Simulation summary

At the GW (G0W0 from PBE) level, ordered Sc0.5Ga0.5BN2 (P-42m) (uniaxial strain ∥ [110]: +1.6%, transverse dimensions constant) shows a calculated E_gap of 3.4 eV.
At the PBE level, SrLaAlO4 (I4mm) shows a cell volume per atom of 13 Å^3/atom.
At the PBEsol level, Co2GeSi (P21) (+1% uniaxial strain along [100]) shows a ΔE vs. the undeformed cell of 0.833 meV per atom and a σ (uniaxial, tension positive) of 2.405 GPa.
At the LDA level, Au2Be (I4/mmm) shows a cell volume per atom of 14 Å^3/atom.
According to PET-OMat-S (machine-learned potential), Ge2Si4W3 (Cm) has a bulk elastic modulus of 198 GPa.
According to PBE0@PBE, HNaSe (Pbcm) has a calculated lowest direct bandgap of 4.016 eV.
According to PET-MAD-S 1.6 (machine-learned potential), B2InP3 (R3) has a G_H of 57.02 GPa, a Hill Young's modulus E_H of 141.8 GPa, an elastic modulus C11 of 196.7 GPa, an elastic modulus C12 of 56.33 GPa, an elastic modulus C13 of 55.93 GPa and an elastic modulus C33 of 120.5 GPa.
At the PW91 level, rhombohedral trinickel carbide shows a cell volume per atom of 10 Å^3/atom.
At the PBEsol level, AlInS3 (Cm) shows an E_f of -0.8 eV atom⁻¹.
According to PET-MAD-S 1.6+D3(BJ) (machine-learned potential), a sheet of W2MoS4Se2 (+4% biaxial strain in its plane) has a ΔE vs. the undeformed cell of 48.44 meV per atom and a mean in-plane stress (σ_xx + σ_yy)/2 (negative in compression) of 5.903 N/m.
According to PBE, MnCoNi6 (Pmm2) has a magnetization M of 1.1 Bohr magnetons per atom.
According to r²SCAN+D3(BJ)-ATM, NbCl5 (I4/m) has a cell volume per atom of 26 Å^3/atom. In experiments on NbCl5 (C2/m), the volume is 26.88 Å³/atom (diffraction).